Computed values

[LDA] ordered Sn0.5Ge0.5Se in #166: V/N = 24.0 A^3/atom
[MACE-MPA-0 (machine-learned potential)] Sn6Se5 in #12: V/N = 28.2 A^3/atom
[SevenNet-l3i5+D3(BJ) (machine-learned potential)] C18Br6 in Fdd2, at 4.5 GPa: V/N = 14.8 A^3/atom [expt.: C18Br6 (Fdd2) at ambient pressure: volume = 19.28 Å³/atom (150 K, diffraction)]
[MS-B86bl] cubic perovskite CsCdF3 in Pm-3m: V/N = 19.3 A^3/atom
[r2SCAN] CeAgAuGa2 in P4/nmm (remark: doubtful): V/N = 20.6 A^3/atom
[PET-MAD-S 1.6 (machine-learned potential)] In6P3AsSb2 in P3m1: V/N = 29.0 A^3/atom
[LDA+U] Sn3CuNd in #107 (remark: not the ground state; doubtful: the cell isn't fully relaxed): V/N = 23.9 A^3/atom
[r2SCAN] cubic Ba2BiTaO6 in Fm-3m, at 2.5 GPa: V/N = 15.7 A^3/atom
[HISS] GaCo9Sc2 in #123: V/N = 13.7 A^3/atom
[r2SCAN] NiVSi in #62: V/N = 12.0 A^3/atom
[rev-vdW-DF2] AsFI2 in Cm: V/N = 31.2 A^3/atom
[r2SCAN] Pt2PdTi3Si3 in #156: V/N = 17.2 A^3/atom
[SevenNet-0 (machine-learned potential)] InCu4Co in #216, -0.8% biaxial strain parallel to (001): V/N = 13.4 A^3/atom
[MS0] RhYH6 in #166: V/N = 8.2 A^3/atom
[MS1] Zn3FeSc4 in #123: V/N = 18.0 A^3/atom
[MACE-MPA-0+D3(BJ) (machine-learned potential)] ZrCaSiGeO7 in #1: V/N = 13.2 A^3/atom